GeSi3 (space group #42) by r2SCAN => lattice parameter a 3.878 Å, length of lattice vector b 9.441 Å, c lattice constant 9.547 Å, ρ 2.981 g/cm^3, average nearest-neighbor distance ⟨d_NN⟩ 2.362 Å, min. Ge–1NN distance 2.381 Å
CdHgS2 (space group #156), at p = 6 GPa by PBEsol => lattice parameter a 4.036 Å, c lattice constant 6.571 Å, ρ 6.756 g/cm^3, average nearest-neighbor distance ⟨d_NN⟩ 2.465 Å, min. S–1NN distance 2.459 Å, largest S–ligand distance in the first coordination shell 2.480 Å
hexagonal lithium peroxide by PBEsol => lattice parameter a 3.123 Å, c lattice constant 7.568 Å, ρ 2.383 g/cm^3, average nearest-neighbor distance ⟨d_NN⟩ 1.787 Å; vs lab value: a = 3.164, c = 7.724 Å (diffraction), density = 2.36 g/cm³ (hexagonal)
AsGa4P3 (space group #115) by PBEsol => lattice parameter a 3.886 Å, c lattice constant 10.97 Å, ρ 4.481 g/cm^3, average nearest-neighbor distance ⟨d_NN⟩ 2.370 Å
rutile osmium dioxide, at p = 15 GPa by PBEsol => lattice parameter a 4.371 Å, c lattice constant 3.159 Å, ρ 12.23 g/cm^3, average nearest-neighbor distance ⟨d_NN⟩ 1.914 Å, min. Os–1NN distance 1.914 Å, largest Os–ligand distance in the first coordination shell 1.970 Å; vs lab value: OsO2 (tetragonal, P42/mnm) at ambient pressure: a = 4.51, c = 3.19 Å, density = 11.37 g/cm³ (294 K)
zircon-type LuVO4 (space group I41/amd) by PBEsol => lattice parameter a 7.018 Å, c lattice constant 6.187 Å, ρ 6.320 g/cm^3, average nearest-neighbor distance ⟨d_NN⟩ 1.798 Å, avg. distance from V to its 4 NNs 1.709 Å; vs lab value: a = 7.027, c = 6.231 Å (295 K, powder XRD), density = 6.266 g/cm³ (zircon-type, single crystal, 296 K, X-ray density, single-crystal X-ray diffraction)
Ge5Si (space group #156), biaxially strained by +0.75% in the (11-20) plane by PBEsol => lattice parameter a 4.010 Å, c lattice constant 9.834 Å, ρ 4.771 g/cm^3, average nearest-neighbor distance ⟨d_NN⟩ 2.439 Å, min. Ge–1NN distance 2.418 Å, largest Ge–ligand distance in the first coordination shell 2.479 Å
RuCuAl (space group F-43m) by PBEsol => lattice parameter a 5.610 Å, ρ 7.209 g/cm^3, average nearest-neighbor distance ⟨d_NN⟩ 2.429 Å
CaCd2P2 (space group P-3m1) by PBEsol => lattice parameter a 4.254 Å, c lattice constant 6.934 Å, ρ 4.994 g/cm^3, average nearest-neighbor distance ⟨d_NN⟩ 2.673 Å; vs lab value: a = 4.277, c = 7.031 Å (diffraction), density = 4.87 g/cm³ (CaAl2Si2 type, X-ray density, X-ray diffraction)
BeCdSeTe (space group #25) by PBEsol => lattice parameter a 4.022 Å, length of lattice vector b 4.110 Å, c lattice constant 6.005 Å, ρ 5.487 g/cm^3, average nearest-neighbor distance ⟨d_NN⟩ 2.425 Å
wurtzite AlN (space group P63mc), +1.5% uniaxial strain along [1-100] by PBEsol => lattice parameter a 3.145 Å, c lattice constant 4.967 Å, ρ 3.230 g/cm^3, average nearest-neighbor distance ⟨d_NN⟩ 1.896 Å, min. Al–1NN distance 1.896 Å, largest Al–ligand distance in the first coordination shell 1.905 Å; vs lab value: unstrained AlN (P63mc): a = 3.112, c = 4.98 Å, density = 3.28 g/cm³ (substrate ceramic)
Al2PAs (space group P-4m2), -1% biaxial strain in the (001) plane by PBEsol => lattice parameter a 3.901 Å, c lattice constant 5.626 Å, ρ 3.100 g/cm^3, average nearest-neighbor distance ⟨d_NN⟩ 2.391 Å, min. As–1NN distance 2.434 Å, largest As–ligand distance in the first coordination shell 2.434 Å
N2NaTa (space group #166) by r2SCAN => lattice parameter a 3.124 Å, c lattice constant 16.88 Å, ρ 8.098 g/cm^3, average nearest-neighbor distance ⟨d_NN⟩ 2.205 Å; vs lab value: a = 3.13, c = 17.013 Å (293 K, powder X-ray diffraction)
ZnTe (zinc telluride) (space group #216) by PBEsol => lattice parameter a 6.068 Å, ρ 5.737 g/cm^3, average nearest-neighbor distance ⟨d_NN⟩ 2.628 Å, avg. distance from Zn to its 4 NNs 2.628 Å; vs lab value: a = 6.103 Å (cubic), density = 5.72 g/cm³ (zincblende, 300 K)
Na2HgO2 (space group I4/mmm) by r2SCAN => lattice parameter a 3.381 Å, c lattice constant 13.35 Å, ρ 6.062 g/cm^3, average nearest-neighbor distance ⟨d_NN⟩ 2.119 Å; vs lab value: a = 3.42 Å
AgAl3 (space group #187) by PBEsol => lattice parameter a 2.872 Å, c lattice constant 9.136 Å, ρ 4.803 g/cm^3, average nearest-neighbor distance ⟨d_NN⟩ 2.804 Å
Ti (titanium) (space group #191), biaxially strained by -1.5% in the (0001) plane by PBEsol => lattice parameter a 4.447 Å, c lattice constant 2.820 Å, ρ 4.939 g/cm^3, average nearest-neighbor distance ⟨d_NN⟩ 2.651 Å, min. Ti–1NN distance 2.567 Å, largest Ti–ligand distance in the first coordination shell 2.929 Å; vs lab value: unstrained Ti (P63/mmc): density = 4.5 g/cm³ (wire); unstrained Ti (ω, hP2, P6/mmm): a = 4.625, c = 2.813 Å (metastable, decompressed)
L12 Cu3Pt, at p = 6 GPa by PBEsol => lattice parameter a 3.633 Å, ρ 13.36 g/cm^3, average nearest-neighbor distance ⟨d_NN⟩ 2.569 Å, min. Pt–1NN distance 2.569 Å, largest Pt–ligand distance in the first coordination shell 2.569 Å, (V − V_0)/V_0 -2.781 %; vs lab value: Cu3Pt (ordered Cu3Au type, Pm-3m) at ambient pressure: a = 3.682 Å
zinc-blende boron phosphide, -1% uniaxial strain parallel to [111] by PBEsol => lattice parameter a 4.506 Å, ρ 3.034 g/cm^3, average nearest-neighbor distance ⟨d_NN⟩ 1.942 Å, min. B–1NN distance 1.942 Å, largest B–ligand distance in the first coordination shell 1.954 Å, mean strain normal to the load axis 0.097 %; vs lab value: unstrained BP (F-43m): a = 4.538 Å; unstrained BP (zincblende, F-43m): density = 2.94 g/cm³
cubic boron nitride by PBEsol => lattice parameter a 3.607 Å, ρ 3.512 g/cm^3, average nearest-neighbor distance ⟨d_NN⟩ 1.562 Å, min. B–1NN distance 1.562 Å, largest B–ligand distance in the first coordination shell 1.562 Å; vs lab value: a = 3.615 Å (cubic (fcc)), density = 3480 kg/m³ (cubic (β))
CrB-type nickel monoboride, biaxially strained by -2.4% in the (100) plane by PBEsol => lattice parameter a 2.977 Å, length of lattice vector b 7.127 Å, c lattice constant 2.897 Å, ρ 7.513 g/cm^3, average nearest-neighbor distance ⟨d_NN⟩ 1.889 Å, min. B–1NN distance 1.752 Å; vs lab value: NiB (Cmcm): a = 2.925, b = 7.396, c = 2.966 Å (diffraction, on the paper's own axes); unstrained NiB (CrB type, Cmcm): density = 7.13 g/cm³
Ca2N (dicalcium nitride) (space group #166), biaxially strained by +1.5% in the (0001) plane by PBEsol => lattice parameter a 3.611 Å, c lattice constant 18.97 Å, ρ 2.190 g/cm^3, average nearest-neighbor distance ⟨d_NN⟩ 2.422 Å, min. Ca–1NN distance 2.422 Å, largest Ca–ligand distance in the first coordination shell 2.422 Å; vs lab value: unstrained Ca2N (anti-CdCl2 type, R-3m): a = 3.638 Å
thallium indium disulfide-II by PBEsol => lattice parameter a 3.845 Å, c lattice constant 21.97 Å, ρ 6.790 g/cm^3, average nearest-neighbor distance ⟨d_NN⟩ 2.769 Å, d_min(In–any atom) 2.645 Å; vs lab value: a = 3.83, c = 22.23 Å (α-NaFeO2 type, 298 K)
β-tin by PBEsol => lattice parameter a 5.829 Å, c lattice constant 3.163 Å, ρ 7.338 g/cm^3, average nearest-neighbor distance ⟨d_NN⟩ 3.020 Å; vs lab value: a = 5.832, c = 3.181 Å (white tin, tetragonal), density = 7.287 g/cm³ (near STP)
wurtzite CdSe (space group P63mc) by PBEsol => lattice parameter a 4.308 Å, c lattice constant 7.031 Å, ρ 5.625 g/cm^3, average nearest-neighbor distance ⟨d_NN⟩ 2.636 Å; vs lab value: a = 4.298 Å (hexagonal), density = 5.74 g/cm³ (300 K)
2H-silver indium oxide by PBEsol => lattice parameter a 3.286 Å, c lattice constant 12.54 Å, ρ 7.213 g/cm^3, average nearest-neighbor distance ⟨d_NN⟩ 2.090 Å
L10 CuNi by PBEsol => lattice parameter a 2.466 Å, c lattice constant 3.551 Å, ρ 9.402 g/cm^3, average nearest-neighbor distance ⟨d_NN⟩ 2.466 Å
bcc molybdenum by PBEsol => lattice parameter a 3.130 Å, ρ 10.39 g/cm^3, average nearest-neighbor distance ⟨d_NN⟩ 2.711 Å; vs lab value: a = 3.15 Å (bcc, 298 K), density = 10.22 g/cm³ (bcc, 293 K)
CsBrF6 (cesium hexafluorobromate) (space group #148) by PBEsol => lattice parameter a 7.928 Å, c lattice constant 7.976 Å, ρ 3.750 g/cm^3, average nearest-neighbor distance ⟨d_NN⟩ 2.039 Å; vs lab value: a = 7.799, c = 7.963 Å (diffraction)
alpha-nickel(II) sulfide (space group #194), at p = 5 GPa by PBEsol => lattice parameter a 3.373 Å, c lattice constant 5.021 Å, ρ 6.091 g/cm^3, average nearest-neighbor distance ⟨d_NN⟩ 2.317 Å, min. S–1NN distance 2.317 Å, largest S–ligand distance in the first coordination shell 2.317 Å; vs lab value: NiS (NiAs type, P63/mmc) at ambient pressure: density = 5.5 g/cm³; NiS (β, B8, P63/mmc) at ambient pressure: a = 3.42, c = 5.3 Å
cubic rhenium trioxide (space group #221), biaxially strained by -1% in the (111) plane by PBEsol => lattice parameter a 3.737 Å, ρ 7.454 g/cm^3, average nearest-neighbor distance ⟨d_NN⟩ 1.869 Å, min. Re–1NN distance 1.869 Å, largest Re–ligand distance in the first coordination shell 1.869 Å, strain perpendicular to the (111) plane 1.211 %; vs lab value: unstrained ReO3 (Pm-3m): density = 7.43 g/cm³; unstrained ReO3 (cubic ReO3 type, Pm-3m): a = 3.75 Å (approximate value)
Al4CuPt (space group #97) by r2SCAN => lattice parameter a 6.087 Å, c lattice constant 4.939 Å, ρ 6.653 g/cm^3, average nearest-neighbor distance ⟨d_NN⟩ 2.561 Å